Calculations on Ta$_2$AuAgS$_4$ [P-3m1] with r2SCAN yield a V/N of 18.7 A^3/atom. Calculations on RhLa$_4$Ge [P2$_1$/m] with r2SCAN yield a V/N of 30.7 A^3/atom. Calculations on YPdAg2 [Cmcm] with r2SCAN yield a V/N of 20.0 A^3/atom. With r2SCAN+U, we obtain for K2InMoF6 [Pmmn] a V/N of 20.2 A^3/atom. Calculations on MnScCl5 [C2/c] with r2SCAN+U+rVV10 yield a V/N of 26.4 A^3/atom. Calculations on YZrBi [I4/mmm] with r2SCAN+rVV10 yield a V/N of 26.3 A^3/atom. With r2SCAN, we obtain for LaIn2Ga2 [I4/mmm] a V/N of 23.7 A^3/atom. Calculations on ZnPtRuZr [F-43m] with r2SCAN yield a V/N of 15.8 A^3/atom. With r2SCAN+rVV10, we obtain for RbTiIBr4 [C2/m] a V/N of 38.8 A^3/atom. With r2SCAN, we obtain for SrPt2AlSn [P4/nmm] a V/N of 21.4 A^3/atom. With r2SCAN, we obtain for In$_2$ScLi$_3$O$_6$ [C2/m] a V/N of 10.7 A^3/atom. Calculations on PtPd$_5$Sc$_6$ [Immm] with r2SCAN yield a V/N of 17.8 A^3/atom. Calculations on TiSnSe3 [Pnma] with r2SCAN+rVV10 yield a V/N of 24.6 A^3/atom. With r2SCAN, we obtain for GaMoVC [P-6m2] a V/N of 12.5 A^3/atom. Calculations on C$_7$H$_{15}$F$_6$N$_2$O$_2$P [P2$_1$] with r2SCAN+rVV10 yield a V/N of 8.3 A^3/atom. Calculations on CsSrMnS4 [P21/m] with r2SCAN+rVV10 yield a V/N of 27.3 A^3/atom. Calculations on GaMgCa [Pmmn] with r2SCAN yield a V/N of 24.6 A^3/atom. Calculations on CuIrNi$_4$ [C2/m] with r2SCAN yield a V/N of 11.4 A^3/atom. Calculations on Cr3Ti2O12 [Pbcn] with r2SCAN+U yield a V/N of 14.9 A^3/atom. Calculations on CuFeHf$_4$ [P4/mmm] with r2SCAN yield a V/N of 18.1 A^3/atom. Calculations on Al$_3$Fe$_7$ [C2/m] with r2SCAN yield a V/N of 12.3 A^3/atom. Calculations on GaN (gallium mononitride) [P4$_2$/mnm] with r2SCAN yield a V/N of 11.9 A^3/atom. As measured, GaN (P63mc) has a volume of 11.52 Å³/atom (diffraction). With r2SCAN, we obtain for SnTaTi$_2$ [Cmcm] a V/N of 17.9 A^3/atom. With r2SCAN, we obtain for K3CuMg2F9 [C2/m] a V/N of 12.8 A^3/atom. With r2SCAN, we obtain for Zr3Co8Pt [R3m] a V/N of 13.6 A^3/atom. With r2SCAN+rVV10, we obtain for AcCeK$_2$Se$_4$ [P2/m] a V/N of 32.5 A^3/atom. With r2SCAN, we obtain for SnPd$_5$Mn$_2$ [Pbam] a V/N of 15.6 A^3/atom. With r2SCAN, we obtain for Ga$_4$Co [R-3m] a V/N of 16.6 A^3/atom. Calculations on SnAgY$_2$ [Amm2] with r2SCAN yield a V/N of 26.6 A^3/atom. With r2SCAN+rVV10, we obtain for GaPSe$_4$ [C222$_1$] a V/N of 25.6 A^3/atom. With r2SCAN, we obtain for Cu$_2$Ba$_3$ [P-3m1] a V/N of 36.3 A^3/atom. Calculations on Sn$_6$Ir$_4$Zr [I-42m] with r2SCAN yield a V/N of 21.1 A^3/atom.